DFT results

We ran N12 on AuIrSe2 (R-3m) and found that its formation energy is -0.16 eV per atom.

When In4Se3S (R3m) (-1% uniaxial strain along [11-20]) is calculated with r2SCAN+D3(BJ), the lowest optical phonon at the zone centre (negative if imaginary) is 17.78 cm⁻¹.

When LaRhF6 (R-3) (on the lattice of YRhF6) is calculated with hybrid DFT (HSE06), the calculated band gap is 4.57 eV.

We ran hybrid DFT (HSE06) on LaHg3Al (I4mm) (+0.5% biaxial strain in the (001) plane) and found that its calculated band gap is 0.00 eV.

When Cd3Zn3S4Se2 (P3m1) is calculated with hybrid DFT (HSE06), the mean electron effective mass is 0.16 electron masses.

We ran DFT-PBEsol on AgCu2 (I4/mmm) (remark: doubtful) and found that its mean Fermi velocity is 9.619 10⁵ m/s.

We ran AM05 on Au2Ag8InSn (Cm) (remark: doubtful: it includes the strain energy of another functional's geometry) and found that its formation energy is -0.04 eV per atom.

When BaO2 (Immm) is calculated with DFT (r2SCAN) (remark: without LO-TO splitting), the highest zone-center phonon frequency is 871 cm⁻¹. When BaO2 (I4/mmm) is measured, the highest zone-centre phonon is 843 cm⁻¹ (powder, Raman).